Simulation summary

1. WC-type MoN(112̄0) surface, 4.3 Å thick film: r2SCAN mean nearest-neighbor separation 2.088 Å, film thickness measured between the outermost atomic centers 2.707 Å, closest atom–atom distance 2.061 Å
2. Pt2GeSi [Pmma]: PBEsol N(E) within ~0.2 eV of E_F 0.166 states/eV per atom
3. wurtzite Si₀.₅Ge₀.₅(101̄0) surface, 16.9 Å film with H-terminated surfaces: HSE06@PBE calculated E_g^dir 1.248 eV
4. CaAl2Si2 [P-3m1], As substituting for Si, 1 in 12: PBEsol unit-cell parameter a 4.148 Å, lattice constant c 6.954 Å, doped-site bond distance d_avg, averaged over the 4 nearest neighbours 2.586 Å, change in cell volume per atom 0.080 %
5. PdPtSi₂(100) surface [Pmn2₁, no. 31], 7.2 Å thick film: PBE surface energy γ 1.38 J m⁻²
6. MnBi2S4 [R-3m], sheet, 1 layer: rev-vdW-DF2 maximum site-projected spin moment 4.267 μ_B
7. diamond cubic Si(111) surface [Fd3̄m, no. 227], 15.7 Å film with H-terminated surfaces: SCAN VBM depth below vacuum 4.94 eV
8. Ta₂C(112̄0) surface [R3̄m, no. 166], 7.7 Å thick film: PBEsol surface energy γ 3.68 J m⁻²
9. ordered HfTe₀.₅Se₁.₅ [P3̄m1, no. 164]: PBE+D3(BJ) calculated density 7.824 g cm⁻³, mean nearest-neighbor separation 2.702 Å, unit-cell parameter a 7.501 Å, lattice constant c 6.285 Å, mean separation ⟨d⟩ between tellurium and its 3 closest neighbors 2.859 Å
10. TiSiGe(001) surface [P2/c, no. 13], 9.0 Å thick film: r2SCAN work function Φ 4.76 eV
11. LiSbF₂Br₂(100) surface [Pmn2₁, no. 31], 5.9 Å thick film: LDA electron affinity 4.06 eV
12. zinc-blende AlP(110) surface [F4̄3m, no. 216], 7.7 Å thick film: PBE electron affinity 4.37 eV
13. CuPt-ordered In₀.₅Ga₀.₅As [R3m, no. 160], neutral indium vacancy defect, 28-atom supercell, elemental reference states: PBE (remark: doubtful: it includes the strain energy of another functional's geometry) E_f 2.34 eV
14. NaS [Cmcm, no. 63], calcium incorporated on the sodium sublattice (site 2 of 2), 25% Ca-doped, under +1.5% (112̄0) epitaxial strain: PBEsol unit-cell parameter a 4.284 Å, cell length b 7.834 Å, lattice constant c 10.19 Å, doped-site bond distance d_avg, averaged over the 6 nearest neighbours 2.894 Å, change in cell volume per atom -3.030 %
15. ordered TiGe₀.₅Si₁.₅(100) surface [C2, no. 5], 6.4 Å thick film: PBE work function Φ 4.23 eV
16. PtPdGe2 [Pmc21]: PET-OMAD-S (machine-learned potential) Hill-averaged shear modulus G_H 50.60 GPa, E_VRH 136.0 GPa, Poisson's ratio (Voigt–Reuss–Hill average) 0.344, polycrystalline longitudinal elastic wave velocity v_l 4.285 km/s, isotropic aggregate V_S 2.089 km/s, Θ_D (elastic) 277.3 K
17. HfGeSi₄N₈ [I4̄, no. 82]: PBEsol calculated band-gap energy 2.49 eV
18. Sr2CaMgC4O12 [Pm]: PBEsol hole effective mass (harmonic mean over directions) 2.756 m_e
19. Hf₃CN₂ [P2/m, no. 10], boron incorporated on the nitrogen sublattice (site 2 of 3), 1 out of 8: PBEsol substitution energy E_sub 2.63 eV
20. MoCrAl [I4mm]: PBEsol E_form -0.10 eV per atom
21. ScLuP₂ [P4/mmm, no. 123]: PBE unit-cell parameter a 3.843 Å, lattice constant c 5.432 Å, calculated density 5.835 g cm⁻³, mean nearest-neighbor separation 2.716 Å, mean separation ⟨d⟩ between phosphorus and its 6 closest neighbors 2.717 Å
22. θ-Al₂O₃(100) surface [C2/m, no. 12], 5.8 Å thick film: HSE06@PBE VBM depth below vacuum 8.37 eV
23. ordered Mg₀.₇₅Zn₀.₂₅Se₀.₇₅S₀.₂₅ [Amm2, no. 38]: PBEsol volume 19.6 Å^3/atom
24. InTe [R3m, no. 160], free-standing 2D crystal, layer number N = 1: PBE0@PBE calculated band-gap energy 2.86 eV; vs measured: InTe (P63/mmc): band gap = 1.8 eV (film, 2 layers, scanning tunnelling spectroscopy)
25. SnSi₂Ge₃ [P3m1, no. 156], gallium incorporated on the tin sublattice, 1 out of 4: PBEsol N(E) within ~0.4 eV of E_F 0.097 states/eV per atom
26. ordered KTa₀.₇₅Nb₀.₂₅S₃ [R3m, no. 160]: AM05 (remark: doubtful: it includes the strain energy of another functional's geometry) ΔE_mix vs. R3m KNbS₃ and R3m KTaS₃ -0.243 meV atom⁻¹
27. NbFeBa₂O₆ [P4/mmm, no. 123], neutral native iron interstitial, 30-atom supercell, elemental reference states: PBEsol (remark: not the ground state; doubtful) E_f 4.05 eV
28. LiAg₃S₂ [Ibam, no. 72]: PBEsol unit-cell parameter a 6.793 Å, cell length b 11.83 Å, lattice constant c 6.183 Å, calculated density 5.277 g cm⁻³, mean nearest-neighbor separation 2.354 Å, mean separation ⟨d⟩ between lithium and its 4 closest neighbors 2.418 Å
29. NbNO [I4₁md, no. 109]: HSE06@PBE calculated band-gap energy 2.47 eV; vs measured: NbNO (P21/c): optical gap = 2.1 eV (at an unstated temperature, on a film)
30. brucite MgH2O2 [P-3m1]: PBE+D3 calculated E_g^dir 4.509 eV
31. TaTiGe₂Si₂(100) surface [C2, no. 5], 4.3 Å thick film: PBEsol work function Φ 4.41 eV
32. ordered GeSe₀.₅S₀.₅, free-standing 2D crystal: HSEsol (remark: doubtful: it includes the strain energy of another functional's geometry) E_mix (reference: GeSe and GeS sheets of the same type) 3.649 meV atom⁻¹